compound, space group, case, method, remark, result, experiment
A15 niobium-germanium, Pm-3n, "Sb incorporated on the Ge sublattice, Sb doping level: 12.5%", DFT-PBE, doubtful, electronic density of states near the Fermi level (within about 0.4 eV) 0.953 states/eV per atom, -
ordered In0.5Al0.5N, Cm, "neutral missing In atom (site 1 of 3), vs. pure elements, 36 atoms/cell", DFT-PBEsol, -, defect formation enthalpy ΔHf 6.10 eV, -
Hf2ZrC3, P-3m1, -, WC, -, electronic density of states near the Fermi level (within about 0.2 eV) 0.142 states/eV per atom, -
CaZrS3 (calcium zirconium sulfide), Pnma, "(010)-oriented surface, 3.7 Å slab", DFT-PBEsol, -, E_surf 0.45 J/m2, -
ordered Zr0.5Ti0.5S1.5Se0.5, P3m1, "Cl incorporated on the S sublattice (site 2 of 3), substituted fraction x = 1/12", DFT (LDA), -, ΔE_sub -0.59 eV, -
Fe2TaSc, Fm-3m, "(110)-oriented surface, 4.3 Å slab", DFT-r2SCAN, doubtful, WF 3.90 eV, -
SnGe3Si8, C2, -, GFN1-xTB (tight binding), -, bulk modulus 80 GPa, -
AlBNP, P3m1, -, GW (G0W0 from PBE), -, calculated Eg 2.19 eV, -
Cu4NaSO3, P3m1, -, MACE-MPA-0 (machine-learned potential), -, elastic Debye temperature θD 262.6 K, -
PbZnSe2, R3m, "sheet, 1 layer", DFT (LDA), -, conduction band minimum below the vacuum level 4.78 eV, -
L12 Rh3Ti, -, -, DFT-PBE, -, mean atomic volume 14.3 Å^3/atom, volume 13.96 Å³/atom (diffraction)
ZrHf2S2Se4, -, isolated sheet, DFT-PBE, -, cell length a 3.739 angstrom; lattice parameter b 19.44 angstrom; z_max − z_min of the atomic positions 3.241 angstrom, -